[PBE0@PBE] monoclinic ZrO2: calculated smallest direct gap = 6.386 eV [experiment: smallest direct gap = 5.3 eV (monoclinic, electron energy loss spectroscopy)]
[PBE0] w-BN (P63mc): calculated band gap = 7.29 eV [experiment: BN (phase not stated): band gap = 6.4 eV (300 K, indirect)]
[r²SCAN] InBr3, sheet: mean electron effective mass = 0.70 electron masses
[LDA] MnZnSeTe (P3m1) (remark: not the ground state): net magnetic moment = 1.15 μB per atom